Calculated properties

Calculations on the (3 3 1) facet of cubic ZrAl2 (Fd-3m) with r²SCAN yield an E_vac − EF of 3.83 eV.
With r2SCAN with independent particles and HSE06's gap, at long wavelengths, we obtain for orthorhombic AgInS2 (Pna2_1) (gap: HSE06, wavelength: 589, thickness: 500) a n(0) (IPA) of 2.45 and a zero-frequency birefringence at the independent-particle level of 0.024. When AgInS2 (chalcopyrite, I-42d) is measured, the refractive index is 2.5.
With r2SCAN+rVV10, we obtain for monoclinic FeIn31Te16S32 (Cm) a cell volume per atom of 30.8 Å³ per atom.
With r²SCAN, we obtain for zinc-blende YN a K0 of 118 GPa.
With r²SCAN, we obtain for a neutral silicon vacancy defect in orthorhombic Ba2SiO4 (Pnma) a vacancy-induced change in total magnetic moment of 0.00 μ_B.
Calculations on cubic Mg3SbN (Pm-3m) with HSE yield a calculated minimum vertical gap between the valence and conduction bands of 1.56 eV. As measured, Mg3SbN (Pm-3m) has a smallest direct gap of 1.3 eV (film, 295 K, optical absorption onset).
With r²SCAN, we obtain for the (1 0 0) facet of orthorhombic PbZrO3 (Amm2) a γ_surf of 0.93 J/m2.
Calculations on orthorhombic Nb6V3Ni3C2 (Imm2) with r²SCAN yield a net magnetic moment μ of 0.00 μB/atom.
Calculations on K5La4Si4O16F (I-4) with r²SCAN yield a formation energy of -3.19 eV/atom.
Calculations on the (10-10) surface of LiTaTeO6 (R3) with r²SCAN yield a γ_surf of 1.46 J/m2.
Calculations on the (110) surface of Ni2TiSn (Fm-3m) with r²SCAN (remark: on (110), N next to Ti, H to Ni and Ti) yield a DFT-r2SCAN reaction barrier for NH3 dissociation from the adsorbed molecular precursor of 0.84 eV and a NH3 dissociation TS energy (r2SCAN) of -0.432 eV.
With HSE, we obtain for tetragonal LaVO4 (I4_1/a) a calculated band gap of 4.79 eV. In experiments on LaVO4 (monoclinic monazite, P21/c), the band gap is 3.4 eV (powder, 300 K, diffuse reflectance).
Calculations on the (1 3 1) facet of orthorhombic Sc2AgS (Cmcm) with r²SCAN yield a γ_surf of 1.12 J/m2.
With r²SCAN, we obtain for the (11-21) facet of hexagonal BaNi2Al3 (P6/mmm) (non-spin-polarized) an E_vac − EF of 1.94 eV.
With r2SCAN+rVV10, we obtain for the (101) surface of Sr3Al2P4 (C2/c) a γ_surf of 0.69 J/m2.
Calculations on orthorhombic CaGa2Te4 (Cccm) with r2SCAN+rVV10 yield a net magnetic moment μ of 0.00 μB/atom.
With HSE06+D3, we obtain for AgInTe2 (I-42d) a calculated minimum vertical gap between the valence and conduction bands of 1.12 eV, a calculated band gap with SOC of 0.88 eV, a D_calc of 6.14 g/cm3 and an E_hull (compound itself excluded from the hull) of -11 meV per atom. As measured, AgInTe2 (I-42d) has a smallest direct gap of 1.12 eV (300 K, absorption), a band gap of 1.03 eV and a density of 6.12 g/cm³ (chalcopyrite, X-ray).
With r2SCAN+U, scaled to measurement, we obtain for trigonal CaMg2N2 (P-3m1) (remark: relaxed in a mixed state, so perhaps too high) a Mn²⁺ emission energy (r2SCAN+U) of 1.76 eV.
Calculations on rhombohedral HoSc(BO3)2 (R-3) with HSE06 with spin-orbit coupling where it matters, at 300 K (remark: without spin-orbit coupling) yield a density of states effective mass for electrons mde with the HSE06 hybrid functional of 3.35 m_e.
Calculations on germanium substituting for tellurium in tetragonal ordered Cd0.5Zn0.5Te (I-42d) with the study of a defect (r2SCAN+rVV10, against HSE06's band edges) yield an E_form (mid-gap Fermi level, growth conditions favoring the defect) of 1.77 eV.
With r²SCAN, we obtain for tetragonal Mg2ZrCu (P4/nmm) a net magnetic moment μ of 0.00 μB/atom.
With HSE06+D3, we obtain for tetragonal Tl2MoOF5 (I4mm) a calculated minimum vertical gap between the valence and conduction bands of 3.22 eV, a calculated band gap with SOC of 3.04 eV, a D_calc of 5.64 g/cm3 and an E_hull (compound itself excluded from the hull) of 16 meV per atom.
With r2SCAN+rVV10, we obtain for V3N2 (R-3c) a net magnetic moment μ of 0.00 μB/atom.
Calculations on D019 Ti3Ga (P63/mmc) with r²SCAN yield a D_calc of 5.48 g/cm3, an E_hull (compound itself excluded from the hull) of -1 meV per atom, an E_coh per atom of 4.57 eV/atom and a density of states at the Fermi level of 0.60 per eV per atom.
With r²SCAN, we obtain for the (1 1 0) facet of cubic Ti6AuSb (Pm-3) a γ_surf of 2.00 J/m2.
Calculations on rhombohedral CoSc8Al7F48 (R-3) with r²SCAN (remark: the magnetic order is undecided) yield a net magnetic moment μ of 0.06 μB/atom.
Calculations on monoclinic Y2Co3Ru3B4 (P2/m) with r²SCAN yield a formation energy of -0.46 eV/atom.
With r2SCAN with spin-orbit coupling, we obtain for rhombohedral HgGaSbTe (R3m) an E_inv (r2SCAN, negative for inverted bands) of -0.43 eV.
Calculations on rhombohedral As2Te3 with HSE06+D3 yield a net magnetic moment μ of 0.00 μB/atom.
Calculations on tetragonal Sr16Cr7TiSb8O48 (I4/m) with r2SCAN+U yield a D_calc of 5.98 g/cm3, an E_hull (compound itself excluded from the hull) of 11 meV per atom and a density of states at the Fermi level of 0.06 per eV per atom.
Calculations on L21 Co2MnAl with r²SCAN yield a D_calc of 7.32 g/cm3, an E_hull (compound itself excluded from the hull) of 7 meV per atom, an E_coh per atom of 4.41 eV/atom and a density of states at the Fermi level of 0.41 per eV per atom.
Calculations on rhombohedral Cr2O3 (R-3c) with r2SCAN+U yield a maximum local magnetic moment of 2.40 μ_B, a net magnetization of 0.00 T and an energy advantage of parallel spin alignment over the best alternative arrangement of -46 meV per magnetic atom. As measured, it has an ordered moment of 2.76 μB (for Cr, extrapolated to 0 K).